First-principles data

| formula | space group | system | theory | remark | result | experiment |
|---|---|---|---|---|---|---|
| MnFe8Pd2Ni | Pmm2 | +1.2% uniaxial strain along [001] | MACE-MPA-0 (machine-learned potential) | - | energy difference ΔE with respect to the unstrained lattice 0.401 meV/atom; axial stress under uniaxial loading (tensile positive) 0.889 GPa | - |
| La4Zn4Al3In | Pm | -2.25% uniaxial strain along [100] | HISS | - | density of electronic states g(E) within roughly 0.4 eV on either side of the Fermi level 0.410 states/eV per atom; energy difference ΔE with respect to the unstrained lattice 3.720 meV/atom; axial stress under uniaxial loading (tensile positive) -2.261 GPa | - |
| Cu2AuAl | P4/mmm | on the lattice of Pd2AuAl | r2SCAN meta-GGA | - | density of electronic states g(E) within roughly 0.2 eV on either side of the Fermi level 0.267 states/eV per atom; mean Fermi velocity ⟨v_F⟩ 9.211 10⁵ m/s; c11 123.9 GPa; c12 70.88 GPa; c13 85.98 GPa; c33 75.41 GPa | - |
| MgMn2Hg2Te5 | Cm | spins ferromagnetic | AM05 | doubtful: it includes the strain energy of another functional's geometry | E_f -0.1 eV atom⁻¹ | - |
| NbTaCr2C4 | R-3m | - | DFT (PBEsol) | - | calculated density 9.064 g/cm3; average nearest-neighbor distance 2.111 Å; unit-cell edge length a 3.073 Å; unit-cell edge length c 28.63 Å; average nearest-neighbor distance at the 6-coordinate Nb site 2.196 Å | - |
| W2IrPtNi2 | P4mm | on the lattice of W2CoPtNi2 | r2SCAN meta-GGA | doubtful | density of electronic states g(E) within roughly 0.2 eV on either side of the Fermi level 0.911 states/eV per atom | - |
| MgAg2TeSe4 | Imma | +1% biaxial strain in the (010) plane | r2SCAN meta-GGA | - | distance from Se to its farthest first-shell neighbor 2.935 Å; lattice strain Δd/d_0 of the (010) planes -1.056 % | - |
| BiSbTe | P4/nmm | - | DFT-LDA | - | density of electronic states g(E) within roughly 0.2 eV on either side of the Fermi level 0.370 states/eV per atom | - |
| Co6InSb | P4/mmm | - | DFT (PBEsol) | - | density of electronic states g(E) within roughly 0.2 eV on either side of the Fermi level 1.524 states/eV per atom; degree of spin polarisation around E_F -80.88 %; largest atomic spin magnetic moment 1.353 μB | - |
| Mn3FeRu12 | Im-3m | - | MACE-MPA-0 (machine-learned potential) | - | G_H 150.6 GPa; polycrystalline Young's modulus (Hill) 377.5 GPa; c11 400.2 GPa; c12 182.7 GPa; c44 187.3 GPa; Voigt-Reuss-Hill Poisson ratio ν_VRH 0.253 | - |
| Ti3V2N4 | C2/m | - | PET-MAD-S 1.6 (machine-learned potential) | without LO-TO splitting | maximum zone-center phonon frequency (no LO-TO splitting) 667 cm^-1 | - |
| ZnPb2SnTe4 | P2/m | - | DFT (PBEsol) | - | density of electronic states g(E) within roughly 0.2 eV on either side of the Fermi level 0.169 states/eV per atom | - |
| C6H10N2O4 | Ibam | at 3 GPa | CHGNet 0.3.0+D3(BJ) (machine-learned potential) | - | volume per atom 7 A^3/atom | C6H10N2O4 (Ibam) at ambient pressure: volume 8.17 Å³/atom (293 K, diffraction) |
| SrCaO4 | C2/m | - | GW (G0W0 from r2SCAN) | - | calculated band gap 5.3 eV | - |
| Hf6Ga2C | P4/mmm | on the lattice of Ti6Ga2C | r2SCAN meta-GGA | - | K_0 262 GPa | - |
| Ga2InPAs2 | Imm2 | - | evGW0@PBEsol | - | calculated band gap 1.3 eV | - |